{"compound": "ε-iron monosilicide", "space_group": "P213, No. 198", "method": "MACE-MPA-0 (machine-learned potential)", "volume [Å^3/atom]": 10.7}
{"compound": "cubic Hg3Na", "space_group": "Pm-3m, No. 221", "method": "DFT (r2SCAN)", "volume [Å^3/atom]": 25.0}
{"compound": "Ti", "space_group": "Im-3m", "method": "DFT-PBEsol", "volume [Å^3/atom]": 16.5, "expt.": "volume 17.68 Å³/atom (298 K, diffraction)"}
{"compound": "tetragonal ordered MgS0.5Se0.5", "space_group": "P4/mmm, No. 123", "method": "DFT (r2SCAN)", "volume [Å^3/atom]": 19.0}
{"compound": "tetragonal HI2Rb3", "space_group": "P4/mmm, No. 123", "method": "DFT (LDA)", "volume [Å^3/atom]": 43.8}
{"compound": "monoclinic Fe5O8Zn", "space_group": "Cm, No. 8", "method": "PBE+U", "volume [Å^3/atom]": 11.1}
{"compound": "orthorhombic molybdenum pentoxide", "space_group": "Cmmm, No. 65", "method": "rev-vdW-DF2", "volume [Å^3/atom]": 13.1}
{"compound": "PbSb2Te4", "space_group": "I-4m2", "method": "MACE-MPA-0 (machine-learned potential)", "volume [Å^3/atom]": 35.0}
{"compound": "B1 hafnium carbide", "system": "-0.5% equibiaxial strain in (110)", "method": "DFT-PBEsol", "volume [Å^3/atom]": 12.1}
{"compound": "cubic tantalum nitride", "method": "DFT-PBEsol", "volume [Å^3/atom]": 10.5, "expt.": "TaN (P6/mmm): volume 11.28 Å³/atom (diffraction)"}
{"compound": "tetragonal BaO6PbTi2", "space_group": "I4mm, No. 107", "system": "+2% equibiaxial strain in (110)", "method": "DFT-PBEsol", "remark": "doubtful: it relaxed to a cell whose proportions differ from the given one's by over 8%", "volume [Å^3/atom]": 13.1}
{"compound": "trigonal O8Si3Zr", "space_group": "P3, No. 143", "method": "DFT (r2SCAN)", "volume [Å^3/atom]": 18.4}
{"compound": "tetragonal Ag2Au2FP", "space_group": "P4mm, No. 99", "system": "at 10 GPa", "method": "DFT (LDA)", "volume [Å^3/atom]": 14.9}
{"compound": "CoNiSn2", "space_group": "Pmm2", "system": "+2.4% uniaxial strain along [100]", "method": "MACE-MPA-0 (machine-learned potential)", "remark": "doubtful: it relaxed to a cell whose proportions differ from the given one's by over 8%", "volume [Å^3/atom]": 16.9}
{"compound": "monoclinic LaLuO6Y2", "space_group": "Pm, No. 6", "method": "DFT-PBEsol", "volume [Å^3/atom]": 13.7}
{"compound": "orthorhombic Au4CuIn2Sn", "space_group": "Pmm2, No. 25", "system": "at 12 GPa", "method": "DFT (r2SCAN)", "volume [Å^3/atom]": 17.9}
{"compound": "tetragonal Ge4InLa4Sn", "space_group": "P4/m, No. 83", "method": "DFT-PBE", "volume [Å^3/atom]": 26.7}
{"compound": "tetragonal lanthanum tantalate", "space_group": "P-4m2, No. 115", "method": "DFT-PBEsol", "volume [Å^3/atom]": 12.3, "expt.": "LaTaO4 (Cmc21): volume 13.70 Å³/atom (diffraction)"}
{"compound": "orthorhombic copper germanium selenide", "space_group": "Imm2, No. 44", "system": "+1% equibiaxial strain in (001)", "method": "DFT-PBEsol", "volume [Å^3/atom]": 21.2, "expt.": "unstrained Cu2GeSe3 (Cc): volume 21.48 Å³/atom (293 K, diffraction)"}
{"compound": "trigonal ClGa2N", "space_group": "P3m1, No. 156", "method": "rVV10", "volume [Å^3/atom]": 20.0}
{"compound": "Nd2V2O7", "space_group": "Fd-3m", "system": "+1.5% biaxial strain in the (001) plane", "method": "DFT-PBEsol", "volume [Å^3/atom]": 11.9}
{"compound": "monoclinic ordered InAs0.75Sb0.25", "space_group": "Cm, No. 8", "system": "-1% equibiaxial strain in (001)", "method": "DFT (LDA)", "volume [Å^3/atom]": 28.9}
{"compound": "ZnGeN2", "space_group": "Pmn21", "method": "PET-OMat-S (machine-learned potential)", "volume [Å^3/atom]": 12.0, "expt.": "ZnGeN2 (Pna21): volume 11.40 Å³/atom (diffraction)"}
{"compound": "rhombohedral NbSi2W", "space_group": "R-3m, No. 166", "method": "DFT-PBEsol", "volume [Å^3/atom]": 16.0}
{"compound": "monoclinic FeLi2MnO4", "space_group": "P2, No. 3", "system": "-0.75% [010] uniaxial strain", "method": "DFT-PBEsol", "volume [Å^3/atom]": 8.6}
{"compound": "orthorhombic HfTa", "space_group": "Cmmm, No. 65", "method": "r2SCAN+SOC", "volume [Å^3/atom]": 19.8}
{"compound": "monoclinic HfMoO5", "space_group": "Pm, No. 6", "system": "-4.5% [100] uniaxial strain", "method": "PET-MAD-S 1.6+D3(BJ) (machine-learned potential)", "volume [Å^3/atom]": 13.0}
{"compound": "monoclinic Al3AsGaSb3", "space_group": "Cm, No. 8", "method": "PET-MAD-S 1.6 (machine-learned potential)", "volume [Å^3/atom]": 27.7}
{"compound": "rhombohedral bismuth nickelate", "space_group": "R3c, No. 161", "method": "MACE-MPA-0 (machine-learned potential)", "remark": "doubtful: it relaxed to a cell whose proportions differ from the given one's by over 8%", "volume [Å^3/atom]": 12.7}
{"compound": "wurtzite aluminum phosphide", "space_group": "P63mc, No. 186", "system": "at 2 GPa", "method": "DFT-PBEsol", "volume [Å^3/atom]": 20.0}
{"compound": "monoclinic CdS3SeZn3", "space_group": "Pm, No. 6", "system": "+1.5% equibiaxial strain in (001)", "method": "DFT-PBEsol", "volume [Å^3/atom]": 21.7}
{"compound": "Sn2SiGeO8", "space_group": "Pmmm", "method": "DFT (r2SCAN)", "volume [Å^3/atom]": 10.4}